ordered Sn0.5Ge0.5Se0.25Te0.75 [Pm] / HSE06@PBE (remark: doubtful: the step to a band edge, which was taken from another method's bands, may not hold here) / computed E_g: 0.39 eV
CdPSe3 [R-3], S-on-P substitution, S doping level: 12.5% / DFT-HSE06 / computed HOMO-LUMO gap: 0.906 eV / net μ_spin per cell: 1 μ_B / largest local magnetic moment (spin contribution): 0.166 μ_B
SrS, (110)-oriented film, about 8 Å thick, with barium in place of the outermost strontium / HSE06@PBE / computed E_g: 2.98 eV
G-phase MnAl12, (001) surface plane, film thickness 11.1 Å / DFT-PBEsol / density of states N(E) averaged over approximately E_F ± 0.2 eV: 0.410 states/eV per atom
wurtzite BeTe, neutral Be self-interstitial, 48-atom supercell, Be-rich conditions / AM05 (remark: doubtful: it includes the strain energy of another functional's geometry) / formation enthalpy: 3.69 eV
PbCaO2 [Pmma], (100) surface plane, film thickness 9.8 Å / RPBE+D3 / electron affinity χ: 1.89 eV
ordered AlP0.5As0.5 [P-4m2], neutral missing As atom (site 2 of 2), 24-atom supercell / DFT (LDA) (remark: doubtful) / net μ_spin per cell: 0.331 μ_B / largest local magnetic moment (spin contribution): 0.029 μ_B
ordered Zr0.5Ti0.5O2 [Pmma], (100) surface plane, film thickness 7.8 Å / DFT-PBEsol / electron affinity χ: 4.30 eV
In6SbAs4P [Cm] / MACE-MPA-0+D3(BJ) (machine-learned potential) / Hill shear modulus: 21.71 GPa / isotropic Young's modulus in the Voigt–Reuss–Hill (VRH) scheme: 57.83 GPa / largest normal-mode wavenumber at the simulation cell's Brillouin-zone center: 309.7 cm⁻¹ / ΔE_mix vs. Cmc21 In3As2P and Cmc21 In3SbAs2: 4.617 meV per atom / Poisson's ratio (Voigt–Reuss–Hill average): 0.332 / Vickers hardness (empirical model): 3.279 GPa
Cd2HgS3 [I-4m2], Cu substituting for Hg, 1 in 5 / DFT-PBEsol (remark: doubtful: the moment doesn't fit the electron count, so bands are partly filled on this k-mesh) / computed largest E_g near the Fermi energy: 0.367 eV / computed HOMO-LUMO gap: 0.000 eV
CdTeMoO6 [P-421m], sheet, 1 layer / r2SCAN+D3(BJ) / cleavage energy E_cl: 0.56 J m-2
ordered Hg0.5Zn0.5S [R3m] / PET-OMAD-S (machine-learned potential) / mean atomic volume: 22.1 Å3/atom
GeSe, sheet, under -1% of biaxial strain in its plane / HSE03 (remark: doubtful) / ionization energy: 5.97 eV
Be4TeO7 [F-43m], neutral H interstitial, 48-atom cell, from the pure elements / DFT-PBEsol (remark: doubtful) / formation enthalpy: 0.31 eV
GaTaO4 [I41/amd], (110) surface, 6.8 Å film / HSE06@PBE / computed E_g: 4.80 eV [experiment: bulk GaTaO4 (P2/c): band gap = 4.61 eV (powder, diffuse reflectance)]
cubic ZnTe / MACE-MPA-0 (machine-learned potential) / E_form: -0.50 eV atom⁻¹ [experiment: formation enthalpy = -28.1 kcal/mol (298 K)]
VIr3 [I4/mmm], (100) surface plane, film thickness 7.6 Å / DFT-PBEsol / computed E_g: 0.00 eV
B2 RuTi, (110) surface plane, film thickness 8.6 Å / DFT-PBEsol / density of states N(E) averaged over approximately E_F ± 0.2 eV: 0.722 states/eV per atom
Cu2CdSnTe2S2 [Fmm2] / PET-OMAD-S (machine-learned potential) / E_form: -0.26 eV atom⁻¹
Al3AsSb2 [P-4m2] / DFT-PBE / lattice parameter a: 4.294 Å / cell parameter along the c axis: 18.17 Å
WMo3O12 [Amm2], sheet, 2 layers / DFT-PBE (remark: doubtful) / ionization energy: 8.06 eV
ordered NiGe0.5Si0.5 [Pmc2_1] / DFT-PBEsol (remark: without LO-TO splitting) / highest optical phonon frequency at Γ: 380 cm⁻¹
monoclinic Nb6C5 [C2/m], (110) surface, 4.5 Å film / BLYP / computed E_g: 0.00 eV [experiment: bulk Nb6C5 (phase not stated): band gap = 0 eV (a metal, no gap)]
hcp Al [P6_3/mmc], (10-10) surface plane, film thickness 4.9 Å / revPBE+D3(BJ) / surface energy per unit area: 1.38 J m-2 [experiment: Al (Fm-3m): mean surface energy = 1.08 J/m² (at the melting point)]
ordered Cs0.5K0.5Br [R-3m], (11-20) surface plane, film thickness 9.9 Å / PW91 / electron affinity χ: 1.73 eV
ordered Zr0.5Ti0.5C [R-3m], (11-20) surface plane, film thickness 9.6 Å / PET-OMAD-S (machine-learned potential) / surface energy per unit area: 3.44 J m-2
BeSiP2 [R3m] / DFT-PBEsol (remark: doubtful: the gap is so narrow that the bands may be crossed or inverted) / computed E_g: 0.11 eV
C54 TiSi2 [Fddd], (100) surface plane, film thickness 4.8 Å / DFT-PBEsol / vacuum work function: 3.95 eV [experiment: TiSi2 (Fddd): work function = 3.95 eV]
MgCdZnO3 [P3m1], (11-20) surface, 10.1 Å film / DFT-PBE / electron affinity χ: 4.40 eV
ordered Mg0.25Zn0.25Cd0.5O [Pm] / DFT-PBEsol / direction-averaged hole mass m_h (harmonic mean): 0.375 m_0 / Hill shear modulus: 27.10 GPa / isotropic Young's modulus in the Voigt–Reuss–Hill (VRH) scheme: 75.50 GPa / largest normal-mode wavenumber at the simulation cell's Brillouin-zone center: 535.5 cm⁻¹ / ΔE_mix vs. Pm MgZn3O4 and Pm MgCd3O4: -1.246 meV per atom / Poisson's ratio (Voigt–Reuss–Hill average): 0.393
Tl4O3 [P21/m] / rev-vdW-DF2 / direction-averaged hole mass m_h (harmonic mean): 0.653 m_0
ordered Sn0.5Ge1.5SiN4 [R3m], Sb-on-Si substitution (6-fold site), 1 in every 4 substituted / DFT-PBEsol / lattice parameter a: 5.900 Å / cell parameter along the c axis: 14.51 Å / avg. dopant–NN distance (6 neighbors): 2.103 Å / change in cell volume per atom: 4.760 %